Simulation summary

- CuAl3Se (space group P-3m1, no. 164): r²SCAN volume 19.2 Å³ per atom
- Li3Al4AsS6 (space group R3, no. 146): r²SCAN volume 20.2 Å³ per atom
- HfTa2MoC4 (space group R-3m): r²SCAN volume 11.2 Å³ per atom
- tungsten disilicide (WSi2) (space group C222, no. 21): r²SCAN volume 13.4 Å³ per atom; vs measured: WSi2 (I4/mmm): volume 13.48 Å³/atom (diffraction)
- BeZrN2 (space group P3m1, no. 156): r²SCAN volume 10.6 Å³ per atom
- LiSiAsO5 (space group P321): r²SCAN volume 10.7 Å³ per atom
- TiMoB2C (space group R3m, no. 160): PBEsol volume 9.1 Å³ per atom
- BiIn3Te2 (space group I4/mmm): r²SCAN+rVV10 volume 29.8 Å³ per atom
- NbRu4Ga3 (space group Im-3m, no. 229): r²SCAN volume 14.0 Å³ per atom
- NaHTe (space group P21/m): r²SCAN+rVV10 volume 23.4 Å³ per atom
- AgGa2Ge2As5 (space group C2, no. 5): r²SCAN volume 23.4 Å³ per atom
- Co2SiP4 (space group Fd-3m, no. 227): r²SCAN volume 15.0 Å³ per atom
- sodium niobate (NaNbO3) (space group R-3c, no. 167): r²SCANh volume 12.9 Å³ per atom; vs measured: NaNbO3 (Pbcm): volume 11.88 Å³/atom (diffraction)
- InSiSe3 (space group P-31m, no. 162): r²SCAN+rVV10 volume 25.0 Å³ per atom
- LiZn2InTe4 (space group Cmcm, no. 63): r²SCAN volume 32.4 Å³ per atom
- NaAs (space group P4/mmm, no. 123): r²SCAN volume 19.7 Å³ per atom
- HfAl4C4 (space group P-3m1, no. 164): r²SCAN volume 11.7 Å³ per atom
- AlSbO4 (space group I41md): r²SCAN volume 10.2 Å³ per atom
- KBa2SiO4F (space group I4/mcm, no. 140): r²SCAN volume 16.6 Å³ per atom
- Pt6InSn (space group P4/mmm, no. 123): PBEsol volume 16.0 Å³ per atom
- Pb2MnO4 (space group P42/mbc, no. 135): r²SCAN volume 15.4 Å³ per atom; vs measured: Pb2MnO4 (P-421c): volume 14.98 Å³/atom (diffraction)
- La2Pd2O5 (space group P42/m, no. 84): HSE06 volume 14.0 Å³ per atom; vs measured: volume 14.05 Å³/atom (diffraction)
- TlNbI3Br3 (space group R3, no. 146): vdW-DF-cx volume 36.5 Å³ per atom
- chalcopyrite copper gallium telluride: HSE06+D3 volume 26.2 Å³ per atom